Calculated properties

NaAlP2Se6 (C2, #5), two-dimensional crystal, 3 layers; LDA; electron affinity 4.3 eV
YNi2Zn4, thin (100)-oriented layer, about 10 Å thick (on the ordered crystal's own axes), with Hg for the outermost Zn; HSE06; calculated band gap 0.0 eV
Hf2PtGa2 (C2/m), (001) surface, 8.6 Å film; WC; work function 4.0 eV
SrAgCrSe3 (P21/m, #11), Pb_{Ag}, 1 in 4; HSE06 (remark: doubtful); calculated widest gap near the Fermi level 0.695 eV
BaNd2CoO5 (Immm); r2SCAN; density of states within about 0.2 eV of the Fermi level 0.131 states/eV per atom; spin polarisation near the Fermi level -94.89 %; largest spin moment on one atom 2.883 μB [observed: ordered moment = 3.08 μB (for Co, 1.5 K, neutron powder diffraction)]
(100) antiperovskite Cr3NAs surface, 5.3 Å film; r²SCAN+rVV10 (remark: doubtful: the cells may be in different spin or electronic states, so their differences needn't come from the stated change); work function 3.6 eV
(100) Rb2PdH4 surface (I4/mmm, #139), 15.0 Å film; AM05; calculated smallest direct gap 2.641 eV
(100) Ba3Sr2Ca surface (Cmmm, #65), 16.6 Å film; HSE06; work function 2.4 eV
Ba2MnS3 (Pnma, #62), neutral V_{Mn}, 48-atom cell, from the pure elements; PET-OMat-S (machine-learned potential) (remark: not the ground state); formation energy 1.7 eV
Ru5Pt7 (Cm, #8), Au_{Pt} (site 1 of 7), 1 in 21; r2SCAN; density of states within about 0.4 eV of the Fermi level 0.995 states/eV per atom
(10-10) Ti5In surface (P-62m, #189), 17.5 Å film; HSE06 (remark: doubtful: it includes the strain energy of another functional's geometry); surface energy 2.3 J/m²
Mg3Ag2Ga9 (C2/m, #12), In_{Ag}, 1 in 4; r²SCAN+SOC (remark: doubtful: it includes the strain energy of another functional's geometry); substitution energy 0.8 eV
K4InBr5 (I4/m), (001) surface, 6.5 Å film; PBEsol; surface energy 0.1 J/m²
Pb6SnSe4Te3 (Cm, #8), Al_{Pb} (site 3 of 6), 1 in 18; PBEsol; lattice constant a 7.576 Å; lattice constant b 4.391 Å; lattice constant c 25.11 Å; mean distance from the doped site to its 6 nearest neighbours 2.780 Å; change in volume per atom -1.507 %
Au2Ag7InSn2 (P3m1, #156), neutral V_{Au} (next to 6 Ag and 6 Au), 48-atom cell, from the pure elements; r2SCAN; formation energy 0.7 eV
Fe2Ir3RhPt3 (Cm, #8); HSE06 (remark: not the ground state); calculated band gap 0.0 eV
MoPt2 (Cmcm), Pb substituting for Mo, 1 in 12; PBEsol; density of states within about 0.4 eV of the Fermi level 0.606 states/eV per atom
MgCd2HgS4 (Pm, #6); HISS; calculated widest gap near the Fermi level 2.553 eV; calculated gap between filled and empty levels 2.553 eV
SrIrPdGa2 (P4/nmm), (100) surface, 8.7 Å film; TM (remark: doubtful); density of states within about 0.2 eV of the Fermi level 0.456 states/eV per atom
SrCu4As2 (P42/mnm, #136); AM05; density of states within about 0.4 eV of the Fermi level 0.259 states/eV per atom
La2YAlO6 (P21/c); MACE-MPA-0 (machine-learned potential); volume 13 Å³ per atom
Pt4As7N (R3, #146); PET-OMAD-S (machine-learned potential); formation energy -0.3 eV per atom
Cd5STe4 (Cm, #8), neutral V_{Cd} (site 3 of 5), 30-atom cell, from the pure elements; LDA (remark: doubtful: it includes the strain energy of another functional's geometry); formation energy 2.8 eV
KLaTi2O6 (C2/m, #12), F_{O} (4-fold site), 1 in 18; DD-r²SCANH; calculated widest gap near the Fermi level 3.730 eV; calculated gap between filled and empty levels 2.802 eV; net spin moment of the cell 1 μB; largest spin moment on one atom 0.810 μB
Y5Ga2Sn (Fmmm, #69), Cd_{Sn}, 1 in 4; HSE06; substitution energy 1.7 eV
PdGa5 (I4/mcm, #140); MS1 (remark: doubtful); density of states within about 0.4 eV of the Fermi level 0.234 states/eV per atom
(110) Ti3FeIr2 surface (P4/mmm, #123), 10.3 Å film; vdW-DF (remark: doubtful: the pseudopotential, basis or grid may have caused an error); work function 3.9 eV
PtSnTe (Pca21), (100) surface, 9.7 Å film; BEEF-vdW; density of states within about 0.2 eV of the Fermi level 0.377 states/eV per atom
Pd5AuAg2 (Pbam), neutral Au-on-Pd antisite (site 1 of 3), 32-atom cell; PBEsol; density of states within about 0.4 eV of the Fermi level 0.859 states/eV per atom
Ag2MnCr2S6 (C2/m), (010) surface, 10.2 Å film; HSE06; mean distance to the nearest neighbour 2.338 Å; distance between the film's outermost nuclei 8.778 Å; shortest distance between two atoms 2.259 Å
zincblende gallium arsenide (F-43m, #216), Re_{Ga}, 1 in 16; PBEsol; substitution energy 3.2 eV
(010) Y2LuScO6 surface (P21/c, #14), 5.5 Å film; PBEsol; surface energy 1.4 J/m²